Simulation summary

| Formula | Space group | System | Method | Remark | Result | experiment |
|---|---|---|---|---|---|---|
| hexagonal CoBN₂ | P-6m2 | on the lattice of FeBN2 | WC | - | density of states at the Fermi level 0.393 states/eV per atom; average electron speed at the Fermi level 5.596 10⁵ m/s | - |
| rhombohedral AlInCdO₄ | R3m | +1% uniaxial strain along [0001] | PBE | - | calculated smallest valence-to-conduction band gap at the same k-point 1.008 eV | - |
| rhombohedral CuLi | R-3m | - | PBEsol | - | DOS near EF (about ±0.2 eV) 0.332 states/eV per atom | - |
| trigonal Cd₂MgTe₃ | P3m1 | -2.4% uniaxial strain along [11-20] | PBEsol | - | a 4.594 Å; c-axis lattice parameter 22.51 Å; ρ_calc 5.196 g cm⁻³; average nearest-neighbour interatomic distance 2.791 Å; shortest Mg–neighbor distance in the first coordination shell 2.778 Å; d_max from Mg to its first coordination shell 2.788 Å | - |
| rhombohedral InScC₃N₆ | R3c | - | PBEsol | - | ρ_calc 3.064 g cm⁻³; average nearest-neighbour interatomic distance 1.403 Å; a 6.025 Å; c-axis lattice parameter 28.95 Å; mean Sc-site bond distance (CN = 6) 2.191 Å | - |
| monoclinic Ag₃Na₃K₂Se₄ | Cm | - | MACE-MPA-0 (machine-learned potential) | - | E_f -0.8 eV per atom | - |
| tetragonal In₄CuAu | I422 | - | PBE | - | V/N 22 Å3/atom | - |
| tetragonal AgCoGdB₂ | I-4m2 | - | rSCAN | - | DOS near EF (about ±0.2 eV) 0.556 states/eV per atom; spin polarisation of the electronic states near the Fermi level -20.75 %; highest spin magnetic moment among all atomic sites 6.803 μ_B | - |
| hexagonal Ta₂AsP | P-6m2 | - | MACE-MPA-0 (machine-learned potential) | - | E_f -0.7 eV per atom | - |
| tetragonal TiHfSrBaO₆ | P4/mmm | - | HSE06 | doubtful: it includes the strain energy of another functional's geometry | configurational energy (P42/mmc ordering taken as zero) -4.685 meV atom⁻¹ | - |
| cubic CuZr₃ | Pm-3m | -1.5% uniaxial strain along [111] | MEAM (force field) | - | V/N 20 Å3/atom | - |
| hexagonal ZrC | P6₃/mmc | - | r²SCAN | - | DOS near EF (about ±0.2 eV) 0.080 states/eV per atom | - |
| monoclinic AlTaAs | C2 | - | PBEsol | - | E_f -0.3 eV per atom | - |
| monoclinic Sn₂Cu₃Ni₃ | Pm | - | PET-OMat-S (machine-learned potential) | - | E_f -0.1 eV per atom | - |
| PbCl2 | - | sheet, +0.5% uniaxial strain along a shortest lattice vector | HSE06 | - | ionization energy 7.9 eV | - |
| trigonal Al₂Cu₂Ag₂Au₃ | P3m1 | - | PBEsol | - | E_f -0.2 eV per atom | - |
| tetragonal RuZrPb₂O₆ | I4/m | - | PBE | - | V/N 13 Å3/atom | - |
| trigonal Cd₃BeSe₂Te₂ | P3m1 | - | SevenNet-0 (machine-learned potential) | - | V/N 29 Å3/atom | - |
| orthorhombic WTiO₅ | Pmm2 | -0.8% uniaxial strain along [010] | r²SCAN | - | d_max from Ti to its first coordination shell 1.796 Å; average strain perpendicular to the loading direction 0.191 % | - |
| trigonal Mg₄S₃Te | P3m1 | - | PBEsol | - | E_f -1.2 eV per atom | - |
| Cs4Co3NiF12 | I4/mmm | - | PBE+U | - | net spin moment 0.1 μB/atom | - |
| trigonal TiO₂ | P3₁21 | - | PBEsol | - | V/N 20 Å3/atom | TiO2 (P42/mnm): volume 10.41 Å³/atom (diffraction) |
| rhombohedral TiZrN₂ | R-3m | +2% biaxial strain in the (0001) plane, other dimensions held | PBEsol | - | DOS near EF (about ±0.2 eV) 0.412 states/eV per atom; ΔE vs. the undeformed cell 15.32 meV atom⁻¹; average in-plane stress (tensile positive) 11.43 GPa | - |
| 2H-SnS₂ | P-3m1 | -3.6% uniaxial strain along [1-100], other dimensions held | PBE+D3(BJ) | - | average nearest-neighbour interatomic distance 2.540 Å; shortest Sn–neighbor distance in the first coordination shell 2.540 Å; d_max from Sn to its first coordination shell 2.577 Å | - |